Simulation summary

With r²SCAN, we obtain for rutile MgF₂ (at 5 GPa) a melting temperature T_m of 1821 K. Experimentally, MgF2 (P42/mnm) at ambient pressure has a melting point of 1266 °C, or 1539 K.
With r²SCAN, we obtain for zinc-blende ZnSe in F-43m a melting temperature T_m of 1604 K. In experiments on it, the melting point is 1790 K (approximate).
With r²SCAN, we obtain for orthorhombic TlI a melting temperature T_m of 538.3 K. Measurements on it find a melting point of 442 °C, or 715 K.
With GGA-PBEsol, we obtain for B1 BaSe (at 2 GPa) a melting temperature T_m of 2378 K. When BaSe (Fm-3m) at ambient pressure is measured, the melting point is 2053 K.
Calculations on alpha-Li₂O with r²SCAN yield a melting temperature T_m of 1576 K. As measured, it has a melting point of 1423 °C.
Calculations on chalcopyrite AgGaSe₂ with r²SCAN yield a melting temperature T_m of 1112 K. Measurements on it find a melting point of 850 °C (chalcopyrite).
Calculations on stannite-type Cu₂CdSnSe₄ with GGA-PBEsol yield a melting temperature T_m of 745.6 K. Measurements on Cu2CdSnSe4 (I-42m) find a melting point of 1053 K (tetragonal, incongruent).
Calculations on zinc-blende InP in F-43m with r²SCAN yield a melting temperature T_m of 1341 K. Measurements on it find a melting point of 1331 K (sphalerite, congruent).
With r²SCAN, we obtain for antifluorite Mg₂Sn in Fm3̄m a melting temperature T_m of 1139 K, a Hill-averaged Poisson ratio of 0.189, a longitudinal sound speed in the polycrystalline material of 5.147 km s⁻¹, a transverse wave speed c_T in a polycrystalline solid of 3.187 km s⁻¹ and a θ_D from elastic constants of 354.9 K. Experiment gives it a melting point of 778 °C (cubic) and a Debye temperature of 240 K.
Calculations on HgTe in F-43m with r²SCAN yield a melting temperature T_m of 804.9 K. In the lab, it shows a melting point of 670 °C (coloradoite).
With r²SCAN, we obtain for CoB in Pnma a melting temperature T_m of 1882 K. Experiment gives CoB (Pnma) a melting point of 1733 K.
Calculations on rock-salt LiBr (at 1 GPa) with r²SCAN yield a melting temperature T_m of 989.0 K. Measurements on LiBr (Fm-3m) at ambient pressure find a melting point of 823 K.
With r²SCAN, we obtain for CsCl-type CsI in Pm3̄m (at 8 GPa) a melting temperature T_m of 2513 K. Measurements on CsI (Pm-3m) at ambient pressure find a melting point of 621 °C (Tl-activated).
Calculations on cubic Ca₂Ge with GGA-PBEsol yield a melting temperature T_m of 1193 K. In the lab, Ca2Ge (Pnma) shows a melting point of 1583 K (phase diagram study).
Calculations on B2 IrAl with r²SCAN yield a melting temperature T_m of 2650 K, a Hill-averaged Poisson ratio of 0.310, a longitudinal sound speed in the polycrystalline material of 5.437 km s⁻¹, a transverse wave speed c_T in a polycrystalline solid of 2.851 km s⁻¹ and a θ_D from elastic constants of 399.5 K. When IrAl (Pm-3m) is measured, the melting point is 2393 K (phase-diagram study by thermal analysis).
With r²SCAN, we obtain for rock-salt PbSe a melting temperature T_m of 1319 K. Measurements on it find a melting point of 1340 K (halite).